Simulation summary

L12 Au3Ag by DFT (LDA) → mean carrier speed at the Fermi energy 9.415 10⁵ m/s
D022 vanadium trialuminide (I4/mmm, no. 139), ε_[110] = -1.6%, uniaxial by DFT-PBE → mean carrier speed at the Fermi energy 2.171 10⁵ m/s, strain-induced change in total energy 3.508 meV/atom, σ_uniaxial (tensile > 0) -4.914 GPa
L10 NiCu (P4/mmm, no. 123) by AM05 → mean carrier speed at the Fermi energy 2.838 10⁵ m/s, directionally averaged bare plasma frequency 5.841 eV, ħω_p,ab 6.106 eV, c-axis Drude plasma frequency 5.271 eV, direction-averaged resistivity scaling figure of merit (ρ_0λ) 6.633 10⁻¹⁶ Ω m², product of resistivity and electron mean free path in the ab plane 5.893 10⁻¹⁶ Ω m²
hcp lanthanum (P6_3/mmc, no. 194) by DFT-PBEsol (remark: doubtful) → mean carrier speed at the Fermi energy 3.359 10⁵ m/s
alpha-nickel monosulfide by RPBE (remark: doubtful) → mean carrier speed at the Fermi energy 3.395 10⁵ m/s
AgSbTe2 (silver antimony telluride) (R-3m, no. 166) by DFT-PBEsol → mean carrier speed at the Fermi energy 7.491 10⁵ m/s, shear modulus (VRH average) 21.64 GPa, E_VRH 58.06 GPa, C11 90.96 GPa, C12 41.65 GPa, C13 52.05 GPa
B2 cobalt aluminide (Pm-3m, no. 221), ε_[001] = -1%, uniaxial by DFT-r2SCAN (remark: doubtful) → mean carrier speed at the Fermi energy 2.943 10⁵ m/s
L11 PtCu (R-3m, no. 166), biaxially strained by +3% in the (0001) plane, cell otherwise fixed by DFT-PBE → mean carrier speed at the Fermi energy 6.380 10⁵ m/s, strain-induced change in total energy 30.93 meV/atom
L12 ScGa3 (Pm-3m), -1.5% biaxial strain in the (111) plane by DFT-PBEsol (remark: doubtful) → mean carrier speed at the Fermi energy 6.094 10⁵ m/s
cubic rhenium trioxide by DFT-r2SCAN → mean carrier speed at the Fermi energy 8.933 10⁵ m/s, directionally averaged bare plasma frequency 5.845 eV, direction-averaged resistivity scaling figure of merit (ρ_0λ) 13.06 10⁻¹⁶ Ω m² [experiment: plasma energy 5.5 eV (by Drude analysis of optical data, on a bulk sample)]
L12 LaPd3 by DFT-r2SCAN → mean carrier speed at the Fermi energy 7.819 10⁵ m/s, directionally averaged bare plasma frequency 4.606 eV, direction-averaged resistivity scaling figure of merit (ρ_0λ) 19.01 10⁻¹⁶ Ω m²
hcp magnesium metal (P6_3/mmc, no. 194), biaxially strained by +1.5% in the (10-10) plane by DFT-PBEsol (remark: doubtful) → mean carrier speed at the Fermi energy 9.403 10⁵ m/s, strain-induced change in total energy 0.611 meV/atom
TiAl3 (P4/mmm) by LAK (remark: doubtful) → mean carrier speed at the Fermi energy 4.195 10⁵ m/s
Hf-Au-Al compound HfAu2Al (Fm-3m, no. 225) by DFT (LDA) (remark: doubtful) → mean carrier speed at the Fermi energy 7.969 10⁵ m/s
CsCl-type TaMo, in the unit cell of WMo by PBEsol+SOC (remark: doubtful) → mean carrier speed at the Fermi energy 8.956 10⁵ m/s
AgSn (P-3m1) by DFT (LDA) (remark: doubtful) → mean carrier speed at the Fermi energy 10.36 10⁵ m/s
B2 PdCu (Pm-3m), at 10 GPa by DFT-PBEsol → mean carrier speed at the Fermi energy 3.765 10⁵ m/s, directionally averaged bare plasma frequency 6.223 eV, direction-averaged resistivity scaling figure of merit (ρ_0λ) 8.014 10⁻¹⁶ Ω m²
Ti-Cu-Ag compound Ti2CuAg (P4/mmm, no. 123) by vdW-DF (remark: doubtful) → mean carrier speed at the Fermi energy 2.773 10⁵ m/s
L12 AuCu3 (Pm-3m) by SCAN (remark: doubtful) → mean carrier speed at the Fermi energy 8.654 10⁵ m/s
molybdenum tungsten carbide (MoWC2) (P-3m1, no. 164) by DFT (LDA) (remark: doubtful) → mean carrier speed at the Fermi energy 3.640 10⁵ m/s
L12 Ni3Ge, at a pressure of 4 GPa by DFT-r2SCAN → mean carrier speed at the Fermi energy 1.717 10⁵ m/s, directionally averaged bare plasma frequency 1.937 eV, direction-averaged resistivity scaling figure of merit (ρ_0λ) 23.45 10⁻¹⁶ Ω m²
α-zirconium (P6_3/mmc, no. 194), ε_[11-20] = +2.4%, uniaxial by DFT (LDA) (remark: doubtful) → mean carrier speed at the Fermi energy 2.895 10⁵ m/s
NiAl2 (P-3m1) by DFT-PBEsol (remark: doubtful) → mean carrier speed at the Fermi energy 5.829 10⁵ m/s
nickeline (nickel arsenide) (P6_3/mmc, no. 194), at a pressure of 10 GPa by DFT-PBEsol (remark: doubtful) → mean carrier speed at the Fermi energy 5.814 10⁵ m/s